Computed values

[MACE-MPA-0 (machine-learned potential)] C3HfTaW [No. 44]: frequency of the lowest Γ-point optical mode (negative values denote imaginary frequencies) = 56.40 cm-1
[DFT-PBEsol] BiFeO3 [R3c], -0.5% biaxial strain in the (0001) plane (remark: not the ground state): volume per atom = 11 A^3/atom; vs expt.: unstrained BiFeO3 (R3c): volume = 12.46 Å³/atom (298 K, diffraction)
[rSCAN] FeGa2S4, sheet (remark: not the ground state): ionization potential = 4.6 eV
[DFT (r2SCAN)] palmierite-type strontium orthovanadate, +2.4% [0001] uniaxial strain, lateral dimensions fixed (remark: without LO-TO splitting): highest Γ-point phonon frequency = 878 cm-1